PtRb2Se2 (#71) by PBEsol -> lowest optical phonon at the zone centre (negative if imaginary) 53.85 cm⁻¹, mean lattice thermal conductivity at 300 K 2.126 W/(m K), mean lattice thermal conductivity at 300 K with a single isotope of each element 2.160 W/(m K)
Mg2LaGe2 (#164) by PBEsol -> formation energy -0.49 eV/atom
rock-salt MgSe (Fm-3m) by LDA -> volume 20.0 Å³/atom
ordered In0.25Al0.75N (#156) by GW (G0W0 from PBE) -> theoretical band gap 2.59 eV
B1 magnesium monoxide by PBEsol (remark: without LO-TO splitting) -> highest zone-center phonon 391 cm-1 [lab value: highest zone-centre phonon = 401 cm⁻¹ (rocksalt, powder, IR absorption)]
omeiite (OsAs2) (Pnnm) by B3PW91 -> theoretical smallest direct gap 2.052 eV
delafossite silver indium oxide (#166), (0001)-plane biaxial strain: +3% by PBE -> energy relative to the unstrained cell 13.60 meV/atom, mean in-plane stress, positive in tension 4.842 GPa
α-aluminium by PBEsol -> volume 16.1 Å³/atom [lab value: volume = 16.60 Å³/atom (diffraction)]
Cr3Si-type Nb3Sb, uniaxially strained by -3.6% along [001], zero transverse strain by PBE -> theoretical band gap 0.00 eV [lab value: unstrained Nb3Sb (Pm-3n): band gap = 0 eV (a metal, no gap)]
tantalum monoarsenide (#43) by PBEsol -> volume 17.1 Å³/atom
ScP2 (#191) by SCAN -> volume 16.8 Å³/atom
Sr3PbF8 (Pm-3m) by PBEsol -> hole mass (harmonic mean over directions) 2.526 m_e, shear modulus (Hill average) 31.49 GPa, Young's modulus (Hill average) 82.80 GPa, highest zone-centre vibration of the computed cell 350.4 cm⁻¹, energy of mixing from PbF2 and SrF2 in the Fm-3m structure -2.099 meV/atom, Poisson's ratio (Hill average) 0.315
C15 V2Ta (#227) by PW91 -> volume 15.2 Å³/atom [lab value: volume = 15.29 Å³/atom (diffraction)]
Ru2TaTi (#123) by PBEsol (remark: without LO-TO splitting) -> highest zone-center phonon 278 cm-1
AlBN2 (#160), uniaxial [0001] strain of -1% by PET-OMAD-S (machine-learned potential) -> volume 8.2 Å³/atom
Zr2HfC3 (#164) by PBEsol -> resistivity times mean free path, ρλ (along c) 29.62 10⁻¹⁶ Ω m²